Calculated properties

Within DFT-PBEsol, Ta2Si (I4/mcm) (+3% biaxial strain in the (001) plane, other dimensions held) is found to have a density of states within about 0.2 eV of the Fermi level of 0.573 states/eV per atom, an energy relative to the unstrained cell of 43.99 meV/atom and a mean in-plane stress, positive in tension of 13.98 GPa.
Within DFT-HSE06, ScTaGa (P4/nmm) (remark: doubtful) is found to have a density of states within about 0.2 eV of the Fermi level of 0.309 states/eV per atom.
InGaSb2 (R3m) was studied in DFT (LDA), where its density of states within about 0.2 eV of the Fermi level equals 0.042 states/eV per atom.
Within DFT-r2SCAN, MgPt2In (I4/mmm) is found to have a density of states within about 0.2 eV of the Fermi level of 0.232 states/eV per atom and a mean Fermi velocity of 10.64 10⁵ m/s.
HfRhNiCu (Pmmm) (-0.8% biaxial strain in the (001) plane) was studied in WC, where its density of states within about 0.2 eV of the Fermi level equals 0.299 states/eV per atom, its mean Fermi velocity equals 2.842 10⁵ m/s, its energy relative to the unstrained cell equals 1.752 meV/atom and its mean in-plane stress, positive in tension equals -2.716 GPa.
Within MS0, La2Ag2O5 (C2/m) is found to have a density of states within about 0.2 eV of the Fermi level of 0.260 states/eV per atom.
Within DFT-HSE06, fcc Al (-3.6% uniaxial strain along [111]) is found to have a density of states within about 0.2 eV of the Fermi level of 0.331 states/eV per atom, a mean Fermi velocity of 16.98 10⁵ m/s and a uniaxial stress, positive in tension of -3.451 GPa.
Within r2SCAN+SOC, AgCuHgPbSe4 (I-4) is found to have a density of states within about 0.2 eV of the Fermi level of 0.212 states/eV per atom.
Within DFT-r2SCAN, LaAgZnGa2 (I-4m2) is found to have a density of states within about 0.2 eV of the Fermi level of 0.364 states/eV per atom.
Within DFT-r2SCAN, VRhZn (P4/nmm) (-2% biaxial strain in the (001) plane) (remark: doubtful: the average over energy may be far from the value at the Fermi level itself, and can even change the other way) is found to have a density of states within about 0.2 eV of the Fermi level of 0.608 states/eV per atom.
Within optB88-vdW, Hf2Ge (I4/mcm) (-1% uniaxial strain along [110]) is found to have a density of states within about 0.2 eV of the Fermi level of 0.367 states/eV per atom, an energy relative to the unstrained cell of 1.290 meV/atom and a uniaxial stress, positive in tension of -2.070 GPa.
Within DFT-PBEsol, NbCu (P4/mmm) is found to have a density of states within about 0.2 eV of the Fermi level of 0.813 states/eV per atom, a mean Fermi velocity of 5.529 10⁵ m/s, a shear modulus (Hill average) of 59.61 GPa, a Young's modulus (Hill average) of 161.2 GPa, an elastic constant C11 of 257.5 GPa and an elastic constant C12 of 141.4 GPa.
YbPt2Si2 (I4/mmm) was studied in DFT-PBEsol, where its density of states within about 0.2 eV of the Fermi level equals 0.532 states/eV per atom.
Within DFT-PBEsol, Ba2IrO4 (I4/mmm) (+1% biaxial strain in the (110) plane) is found to have a density of states within about 0.2 eV of the Fermi level of 0.519 states/eV per atom, an energy relative to the unstrained cell of 1.962 meV/atom and a mean in-plane stress, positive in tension of 2.034 GPa.
Within DFT-PBEsol, NiCu2Sn (Amm2) (on the lattice of AgCu2Sn) is found to have a density of states within about 0.2 eV of the Fermi level of 0.547 states/eV per atom.
Experimentally, unstrained Fe3Ge (Pm-3m) has an ordered moment of 2.2 μB (for Fe, magnetization and Mossbauer spectroscopy). Within BEEF-vdW, Fe3Ge (Fm-3m) (-1.2% uniaxial strain along [111]) is found to have a density of states within about 0.2 eV of the Fermi level of 0.854 states/eV per atom, a mean Fermi velocity of 3.173 10⁵ m/s, a spin polarisation near the Fermi level of -24.89 %, a largest spin moment on one atom of 2.528 μB, an energy relative to the unstrained cell of 1.763 meV/atom and a uniaxial stress, positive in tension of -3.819 GPa.